CrNb2CN2 [Imm2], (010) surface, 6.5 Å film by SevenNet-0 (machine-learned potential) => E_surf 0.89 J m⁻²
Pd1 Pt1 Te4 [No. 14] by LAK (remark: doubtful: it includes the strain energy of another functional's geometry) => formation energy -0.17 eV atom⁻¹
hexagonal VB2, (11-20) surface, thickness t = 7.5 Å by GGA-PBE => E_surf 3.13 J m⁻²
ordered In0.5Ga0.5P0.5As0.5 [No. 160], (11-20) surface, thickness t = 8.3 Å by HSE06@PBE => electron affinity χ 3.69 eV
H4 K2 Na2 S3 Se1 [No. 8] by PET-OMat-S+D3(BJ) (machine-learned potential) => incompressibility 18 GPa
Ge by GGA-PBE => mean atomic volume 24.0 Å³/atom [lab value: volume 22.64 Å³/atom (298 K, diffraction)]
ordered Ge0.5Si2.5N4 [No. 82] by GGA-PBEsol => unit cell dimension a 6.500 Å, lattice constant c 6.546 Å
ordered Sn0.25Si0.75 [No. 160], (11-20) surface, 6.1 Å thick hydrogen-passivated film by HSE06@PBE => electron affinity χ 3.12 eV